## Mn6PtNi (space group P4/mmm)
GGA-PBEsol results
volume per atom: 11.0 Å3/atom

## SiO2 (space group I41/amd)
HSE06@PBE results
theoretical bandgap energy: 8.18 eV
lab value: SiO2 (amorphous): band gap = 8.9 eV (approximate)

## Hf2ZrS3Se3, 2D sheet, uniaxial strain ε_xx = +1%, x ∥ shortest lattice vector
GGA-PBEsol results
lateral strain ε_lat (in-plane): -0.195 %

## YScInN3 (space group P3m1)
DFT-LDA results
m_e*: 0.47 m_e

## theta-TaN (space group P-6m2)
MS2 results
volume per atom: 10.7 Å3/atom
lab value: volume = 10.78 Å³/atom (diffraction)

## Fe2AlO4 spinel (space group Fd-3m), -1.5% biaxial strain in the (111) plane
CHGNet 0.3.0 (machine-learned potential) results
remark: doubtful: the cells may differ in a second way, such as a distortion that only some of them made, so their differences needn't come from the stated change
volume per atom: 10.4 Å3/atom

## La2GaAl2As (space group Imm2), biaxial ε_∥ = +1.6%, (001) plane
GGA-PBEsol results
volume per atom: 23.5 Å3/atom

## TiSi3O8 (space group P-4m2), Pmm2 ordered phase
r2SCAN meta-GGA results
cell parameter a: 5.377 Å
lattice constant c: 7.714 Å
density: 1.937 g/cm³
nearest-neighbor distance averaged over all atoms: 1.625 Å

## GePb4 (space group R-3m)
GGA-PBEsol results
volume per atom: 37.3 Å3/atom

## ZrTiO4 (space group Pmmn)
r2SCAN meta-GGA results
ΔE_f: -3.46 eV/atom
lab value: ZrTiO4 (Pbcn): formation enthalpy = -2024.1 kJ/mol (298 K)

## SnO2 (space group Imma)
HSE06@PBE results
theoretical bandgap energy: 3.48 eV
lab value: SnO2 (P42/mnm): band gap = 3.6 eV (bulk)

## ScGa2AlO6 (space group R3)
GGA-PBE results
orientationally averaged effective hole mass (harmonic average): 2.063 m_e

## BaCa7Zn4S12 (space group Pm)
GGA-PBE results
m_e*: 0.53 m_e

## Y4PSe3 (space group Pm-3m)
r2SCAN+rVV10 results
remark: doubtful
density of states within about 0.2 eV of the Fermi energy: 0.457 states/eV per atom

## Hf8O13 (space group R-3), (10-10) in-plane biaxial strain of +1.6%, no out-of-plane cell relaxation
GGA-PBE results
⟨σ_∥⟩ (tension positive): 5.185 GPa

## In3GaN4 (space group Pm), +0.8% uniaxial strain parallel to [010]
PET-OMat-S (machine-learned potential) results
elastic strain energy: 0.522 meV per atom
applied uniaxial stress (σ > 0 for tension): 1.359 GPa

## Mn2ZnTe3 (space group P-3m1)
HSEsol results
magnetization M: 1.59 Bohr magnetons per atom

## HfZr2TiN4 (space group Cccm)
PET-MAD-S 1.6 (machine-learned potential) results
Voigt–Reuss–Hill shear modulus: 136.1 GPa
Hill-averaged Young's modulus: 338.4 GPa
max. Γ phonon freq. (computed cell): 556.5 cm-1
energy relative to the ordered I4/mmm structure: -7.177 meV per atom

## Mg3SSeTe (space group P3m1), -0.5% uniaxial strain along [11-20]
PBE+D3(BJ) results
theoretical bandgap energy: 1.23 eV

## ZrCrN2 (space group P-6m2)
GGA-PBEsol results
remark: not the ground state
theoretical bandgap energy: 0.00 eV

## Cu3NbS2O2 (space group Cmm2)
revPBE results
theoretical bandgap energy: 1.34 eV

## HfW2CN2 (space group P3m1), under 6 GPa pressure
r2SCAN meta-GGA results
relative volume change: -1.766 %

## ScB7N8 (space group Cm), +3% uniaxial strain along [010]
GFN1-xTB (tight binding) results
elastic strain energy: 16.53 meV per atom
applied uniaxial stress (σ > 0 for tension): 19.11 GPa

## PbCdS2O6 (space group Pm), +2% uniaxial strain parallel to [001]
GGA-PBEsol results
maximum distance from Cd to its first-shell neighbors: 2.477 Å
mean lateral strain ε_lat: -0.591 %